{"compound": "Ge2Au2Te5", "space_group": "P-3m1, no. 164", "method": "r2SCAN+rVV10", "remark": "doubtful: it includes the strain energy of another functional's geometry", "enthalpy of formation [eV atom⁻¹]": 0.00}
{"compound": "normal spinel ferrous orthotitanate", "lab value": "formation enthalpy = -1501.2 kJ/mol (spinel, 298 K)", "method": "GGA-PBE", "remark": "doubtful: it includes the strain energy of another functional's geometry", "enthalpy of formation [eV atom⁻¹]": -1.84}
{"compound": "Cs2SbCl6", "space_group": "I41/amd", "system": "-1.5% biaxial strain in the (100) plane", "method": "MACE-MPA-0 (machine-learned potential)", "strain energy per atom [meV atom⁻¹]": 0.709, "average in-plane stress (tensile positive) [GPa]": -0.207}
{"compound": "SnWO5", "space_group": "Amm2, no. 38", "method": "vdW-DF", "atomic volume [Å3/atom]": 15.1}
{"compound": "InNbP2Cl2", "space_group": "P2/m, no. 10", "method": "vdW-DF-C09", "remark": "doubtful", "density of states N(E) averaged over approximately EF ± 0.2 eV [states/eV per atom]": 0.502}
{"compound": "SrTiO3", "space_group": "P63/mmc", "lab value": "SrTiO3 (cubic perovskite, Pm-3m): highest zone-centre phonon = 544 cm⁻¹ (single crystal, 300 K, infrared ellipsometry)", "method": "GGA-PBEsol", "remark": "without LO-TO splitting", "highest-frequency Γ mode without LO–TO splitting [cm-1]": 860}
{"compound": "NiPtAg6Cu8", "space_group": "Pm, no. 6", "method": "EAM (force field)", "atomic volume [Å3/atom]": 14.2}
{"compound": "HfZr3O8", "space_group": "C2/c, no. 15", "method": "SevenNet-0+D3(BJ) (machine-learned potential)", "enthalpy of formation [eV atom⁻¹]": -3.46}
{"compound": "CsY2CuS4", "space_group": "Cmcm, no. 63", "method": "GGA-PBEsol", "ρ [g/cm3]": 4.473, "average nearest-neighbor distance [Å]": 2.586, "unit-cell edge length a [Å]": 3.944, "length of lattice vector b [Å]": 13.88, "c [Å]": 13.63, "Cs-site bond length averaged over the 6 nearest neighbours [Å]": 3.330}
{"compound": "zirconium disulphide", "space_group": "P6_3mc, no. 186", "lab value": "ZrS2 (hexagonal, P-3m1): formation enthalpy = -577.4 kJ/mol (298 K)", "method": "PBE+D3(BJ)", "enthalpy of formation [eV atom⁻¹]": -1.66}
{"compound": "GaAlO3", "space_group": "R3c", "lab value": "GaAlO3 (alloy, R-3c): band gap = 6.45 eV (film, XPS energy-loss onset)", "method": "r²SCAN", "computed band gap [eV]": 4.33}
{"compound": "Al7P3As4", "space_group": "C2, no. 5", "system": "-2% biaxial strain in the (001) plane", "method": "SevenNet-l3i5 (machine-learned potential)", "atomic volume [Å3/atom]": 21.7}
{"compound": "zirconium orthogermanate", "space_group": "Cmmm, no. 65", "method": "DFT-LDA", "conduction-band effective mass [m_0]": 0.38}
{"compound": "RbBiF6", "space_group": "R-3", "lab value": "volume = 16.93 Å³/atom (diffraction)", "method": "DFT-LDA", "atomic volume [Å3/atom]": 15.0}
{"compound": "ScB3N4", "space_group": "P-6m2, no. 187", "method": "r2SCAN+rVV10", "density of states N(E) averaged over approximately EF ± 0.2 eV [states/eV per atom]": 0.244}
{"compound": "Au5Ag", "space_group": "P2/m, no. 10", "system": "+1.2% biaxial strain in the (001) plane", "method": "EAM (force field)", "strain energy per atom [meV atom⁻¹]": 2.781, "average in-plane stress (tensile positive) [GPa]": 2.121}
{"compound": "Hf2ZrSe6", "space_group": "P-31m", "method": "PBE+D3(BJ)", "lowest optical-branch frequency at the BZ center (negative for an imaginary mode) [cm-1]": 57.72}
{"compound": "TaNbC", "space_group": "P-3m1", "system": "-1.5% biaxial strain in the (11-20) plane", "method": "GGA-PBE", "average in-plane stress (tensile positive) [GPa]": -7.515}
{"compound": "TiAl3", "space_group": "I4/mmm", "system": "on the lattice of ZrAl3", "method": "GGA-PBE", "elastic tensor component C33 [GPa]": 145.1, "elastic tensor component C44 [GPa]": 57.87, "Poisson's ratio (Voigt–Reuss–Hill average)": 0.153, "longitudinal sound speed in the polycrystalline material [km/s]": 7.027, "speed of sound (shear waves, polycrystal) [km/s]": 4.496, "Debye temperature from elastic constants [K]": 566.8}
{"compound": "2H-copper(I) gallium oxide", "system": "+3% biaxial strain in the (0001) plane", "method": "r2SCAN+D3(BJ)", "remark": "doubtful", "directional harmonic mean hole mass ⟨1/mh*⟩⁻¹ [m_0]": 3.240}
{"compound": "MgZnO2", "space_group": "P3m1, no. 156", "system": "+3% uniaxial strain along [11-20]", "method": "GGA-PBEsol", "lowest optical-branch frequency at the BZ center (negative for an imaginary mode) [cm-1]": 129.3, "relative permittivity εr (electronic contribution, averaged over directions)": 3.836, "mean long-wavelength refractive index": 1.958}
{"compound": "Pt2SSe3", "space_group": "P-3m1", "system": "P-3m1 order with 12% unlike pairs", "method": "PBE+D3(BJ)", "atomic volume [Å3/atom]": 19.1}
{"compound": "PtReSe4", "space_group": "P3m1, no. 156", "method": "DFT-LDA", "density of states N(E) averaged over approximately EF ± 0.2 eV [states/eV per atom]": 0.602, "spin polarisation near the Fermi level [%]": 66.81, "largest atomic spin magnetic moment [Bohr magnetons]": 0.727}
{"compound": "Co3Cu3In2Bi2", "space_group": "Pmm2, no. 25", "method": "r²SCAN", "density of states N(E) averaged over approximately EF ± 0.2 eV [states/eV per atom]": 0.417, "spin polarisation near the Fermi level [%]": -35.73, "largest atomic spin magnetic moment [Bohr magnetons]": 1.554}